Computed values

## Tl2MgS2 [P-3m1]
r²SCAN+rVV10 results
calculated density: 6.69 g/cm^3
cohesive energy: 3.44 eV/atom

## double perovskite Ba2CoWO6
r²SCAN+U results
min(donor d weight at VB edge, acceptor d weight at CB edge): 36 %

## CoF4 [R-3]
r²SCAN+U results
mean atomic volume: 13.0 Å^3/atom

## tetragonal double perovskite Sr2GaSbO6
HSE results
calculated bandgap: 3.24 eV
experimental value: band gap 3.83 eV (B-site ordered tetragonal double perovskite, powder, 300 K, diffuse reflectance)

## KCr(SO4)2 (potassium chromium(III) sulfate) [P-3]
r²SCAN+U results
remark: the magnetic order is undecided
magnetic moment: 0.25 μB/atom
experimental value: saturation moment per atom 0.25 μB (powder, 1.8 K, magnetisation against field)

## SrNiO3 [P6322], no spin
r²SCAN results
calculated bandgap: 1.86 eV

## Cs2NbVBr6 [P-3m1]
r²SCAN+U+rVV10 results
max. atomic moment: 2.61 Bohr magnetons
volume magnetization μ0M: 0.22 T

## trevorite (NFO)
r²SCAN+U results
magnetic moment: 0.43 μB/atom
experimental value: saturation moment per atom 0.343 μB (spinel)